Simulation summary

MoSb3C8N8H20F24 (P1, triclinic); r2SCAN+rVV10; bulk modulus: 19 GPa
PbBiO2Cl (Cmcm); r2SCAN+rVV10; cell volume per atom: 19.3 A^3/atom; vs measured: volume 19.49 Å³/atom (diffraction)
half-Heusler SnRhTi, (2 1 0) slab; GGA-PBEsol; vacuum work function: 4.39 eV
Ba6MgHfB6O18 (R-3, rhombohedral); HSE; calculated VBM–CBM gap: 6.36 eV